DFT results

crystal & space group & case & theory & remark & computed band gap [eV] & measured \\
\hline
monoclinic TiTeH2 & Cm & - & HISS+SOC & - & 0.00 & - \\
orthorhombic CdBe2S2Se & Cmc21 & - & SCAN0 & - & 4.59 & - \\
tetragonal Cu2ScLuO2Te2 & P4mm & - & B1WC & - & 1.39 & - \\
Ga2AlP3 & I-4m2 & - & PBEsol+D3(BJ)+SOC & - & 1.46 & - \\
tetragonal AlFeMnMo & P4mm & - & LAK & - & 0.00 & - \\
wurtzite magnesium selenide & P63mc & +2% biaxial strain parallel to (0001) & LDA & - & 2.10 & unstrained MgSe (zinc blende, F-43m): band gap = 4.05 eV (300 K) \\
tetragonal AlGa2As3 & I-4m2 & +1% biaxial strain parallel to (001) & GLLB-SC & - & 1.41 & - \\
2H-tungsten disulfide & - & shear strain of +2.4% between the [0001] and [11-20] directions & DD-RSH-CAM & - & 1.55 & unstrained WS2 (P63/mmc): band gap = 1.4 eV (indirect, bulk) \\
orthorhombic TlRb2SbO4 & Imm2 & - & AM05 & - & 2.77 & - \\
orthorhombic ordered In0.25Al0.75P0.5Sb0.25As0.25 & Amm2 & - & rVV10 & doubtful: the gap is so narrow that the bands may be crossed or inverted & 0.08 & - \\
monoclinic PtBa4P & P2/m & (010) biaxial strain, ε∥ = +1%, ε⊥ = 0 & HSE06 & - & 0.00 & - \\
Nb2VAu & Ama2 & - & HSE06 & - & 0.00 & - \\
InSbSe3 & Cm & - & HISS & - & 0.84 & InSbSe3 (α, orthorhombic): band gap = 1.1 eV \\
monoclinic TaNbC & P21/m & - & optB88-vdW & - & 0.00 & - \\
cubic titanium trialuminide & - & - & HSEsol & - & 0.00 & TiAl3 (phase not stated): band gap = 0 eV (metallic, no gap) \\
beta-silicon nitride & - & under 9 GPa pressure & PBEsol & - & 4.30 & Si3N4 (amorphous) at ambient pressure: band gap = 5.0 eV (approximate value) \\
tetragonal GaHg2AgTe4 & I-42m & -1.2% biaxial strain parallel to (001) & LDA & - & 0.00 & - \\
cubic PtHfSi & F-43m & under 2.5 GPa pressure & PBEsol & - & 1.36 & - \\
orthorhombic Sn4SrSe2S3 & Immm & - & HISS & - & 0.58 & - \\
M-type LuTaO4 & C2/c & -2.4% biaxial strain in the (001) plane, other dimensions held & PBEsol & - & 3.90 & - \\
tetragonal Cd3BeS4 & I-42m & - & GW (G0W0 from r²SCAN) & - & 2.91 & - \\
trigonal Cu3O & P-31m & under 6 GPa pressure & r2SCAN & - & 0.00 & - \\
cubic GaPdLaCa & F-43m & - & LDA & - & 0.00 & - \\
orthorhombic Hf4C3N & Cmmm & - & HSE06 & - & 0.00 & - \\
rhombohedral MoCr3Nb2 & R-3m & +0.5% biaxial strain parallel to (0001) & r2SCAN & - & 0.00 & - \\
rhombohedral InK2CsCl6 & R3 & - & B3PW91 & - & 5.50 & - \\
trigonal W3TiS6Te2 & P3m1 & - & HSE06+D3(BJ) & - & 0.00 & - \\
rhombohedral ordered Hg0.2Zn0.8S0.8Te0.2 & R3m & - & PBEsol0 & - & 1.42 & - \\
tetragonal Cu2Si & P4/nmm & with the lattice vectors of Ni2Si & PBEsol & - & 0.00 & - \\
trigonal ScYCTe & P-3m1 & - & BEEF-vdW & - & 0.00 & - \\
KS8 & I4/mmm & - & HSE06 & - & 0.00 & - \\
molybdenum & - & uniaxial strain ∥ [001]: -1.5% & HSE06 & - & 0.00 & unstrained Mo (Im-3m): band gap = 0 eV (a metal, no gap) \\